GGA-PBEsol run on Fe3CoPd2 (P3m1) (remark: doubtful) finished: ΔEf = 0.11 eV atom⁻¹
r2SCAN+rVV10 run on ZrPt3Se8 (P2/m), at 6 GPa finished: DOS within ~0.4 eV of EF = 0.244 states/eV per atom
GGA-PBE run on O6 Pb1 Ru2 Sr1 (I-42m) finished: net magnetic moment μ = 0.35 Bohr magnetons per atom
r2SCAN meta-GGA run on C1 Ge7 (P3m1) finished: DOS within ~0.2 eV of EF = 0.061 states/eV per atom
PBE+rVV10L run on Cu6 Ni1 Pt1 (P4/mmm) finished: DOS within ~0.2 eV of EF = 0.495 states/eV per atom
PET-OMat-S+D3(BJ) (machine-learned potential) run on Mo2 S3 Te1 (P3m1), -4.5% biaxial strain parallel to (0001) finished: V/N = 17.6 Å^3/atom
GGA-PBE run on WCrGe2Si2 (Amm2), +1% biaxial strain in the (100) plane finished: calculated bandgap = 0.00 eV
PBE0@PBE run on demicheleite-(Cl) (BiSCl) (Pnma), +3% biaxial strain in the (001) plane finished: calculated direct band gap = 3.089 eV [measured: unstrained BiSCl (SbSI type, Pnma): band gap 1.89 eV]
PET-OMAD-S (machine-learned potential) run on CsBaInP2 (P-4m2) (remark: without LO-TO splitting) finished: top zone-centre optical mode = 275 cm⁻¹
PET-MAD-S 1.6 (machine-learned potential) run on CuGaW2O8 (C2/c), +2% biaxial strain in the (100) plane finished: V/N = 11.0 Å^3/atom
GGA-PBE run on InTe, sheet finished: EA = 4.09 eV
rev-vdW-DF2 run on GeSc4Te7 (P-3m1) finished: hole eff. mass (directional harmonic avg.) = 0.355 m0, Voigt–Reuss–Hill shear modulus = 19.75 GPa, E_VRH = 49.30 GPa, c11 = 79.05 GPa, c12 = 19.79 GPa
r2SCAN meta-GGA run on CsH2PO4 (P21/m), -3% uniaxial strain along [001] finished: V/N = 14.3 Å^3/atom [measured: unstrained CsH2PO4 (P21/m): volume 14.67 Å³/atom (diffraction)]
GGA-PBEsol run on Mg1 O2 Zn1 (P4/mmm) finished: static εr = 16.1
CHGNet 0.3.0 (machine-learned potential) run on Al2NP (R3m), -1.5% biaxial strain in the (0001) plane (remark: doubtful: it relaxed to a cell whose proportions differ from the given one's by over 8%) finished: V/N = 14.8 Å^3/atom
GGA-PBEsol run on Te2 Tl1 Y1 (I4/mcm) finished: lowest optical-branch frequency at the BZ center (negative for an imaginary mode) = 27.25 cm⁻¹
GGA-PBE run on potassium chromite (C2/m), +2% biaxial strain parallel to (100) finished: max. atomic spin moment ms = 2.969 μB
GGA-PBE run on F1 H2 Sc1 (P4/mmm) finished: θD from elastic constants = 518.3 K
optB86b-vdW run on Ir1 Li2 Zn1 (F-43m) finished: lowest optical-branch frequency at the BZ center (negative for an imaginary mode) = 160.7 cm⁻¹
PET-OMat-S (machine-learned potential) run on In1 Sn1 (P63/mmc) (remark: doubtful: it relaxed to a cell whose proportions differ from the given one's by over 8%) finished: c44 = 17.71 GPa, Poisson's ratio (Hill) = 0.355, polycrystalline longitudinal sound velocity = 2.978 km s⁻¹, S-wave velocity of the polycrystalline material = 1.411 km s⁻¹, θD from elastic constants = 152.5 K
GGA-PBE run on sinoite (disilicon dinitride oxide), uniaxial strain ∥ [010]: -2.4% finished: strain energy Es = 4.859 meV/atom, stress along the uniaxial loading direction (positive for tension) = -5.082 GPa
GGA-PBE run on WTiO4 (Cmmm), -4.5% biaxial strain in the (100) plane finished: V/N = 10.3 Å^3/atom
MACE-MPA-0 (machine-learned potential) run on Ni3 Ru2 Zn1 (P4/mmm) finished: V/N = 12.3 Å^3/atom
GGA-PBE run on Al1 Ga5 N6 (Cm), -1.2% biaxial strain parallel to (001) finished: distance from aluminum to the furthest atom in its first coordination sphere = 1.913 Å, εzz (z normal to the (001) plane) = 0.551 %
HSE06 hybrid DFT run on spinel MgV2O4 (Fd-3m) (remark: not the ground state) finished: calculated bandgap = 0.00 eV
r2SCAN meta-GGA run on Mg4 S1 Se1 Te2 (P3m1) finished: calculated direct band gap = 2.316 eV
GGA-PBEsol run on Li4Cr3NiO8 (R-3m) (remark: not the ground state) finished: ΔEf = -1.94 eV atom⁻¹
PET-MAD-S 1.6 (machine-learned potential) run on Hf1 N2 Ti1 (C2) finished: bulk elastic modulus = 233 GPa
Buckingham (force field) run on alpha-PbO2-type titanium dioxide, uniaxial strain ∥ [010]: -2% finished: V/N = 9.9 Å^3/atom [measured: unstrained TiO2 (P42/mnm): volume 10.40 Å³/atom (diffraction)]
GGA-PBEsol run on Cd1 Te2 Zn1 (R3m), -3% biaxial strain parallel to (0001) finished: average in-plane stress (tensile positive) = -2.692 GPa
r2SCAN meta-GGA run on defect chalcopyrite CdAl2Te4 (I-4) finished: calculated direct band gap = 2.183 eV
PET-OMat-S (machine-learned potential) run on C1 N1 Nb2 (R-3m), -1% biaxial strain parallel to (10-10) finished: strain energy Es = 3.779 meV/atom, average in-plane stress (tensile positive) = -5.386 GPa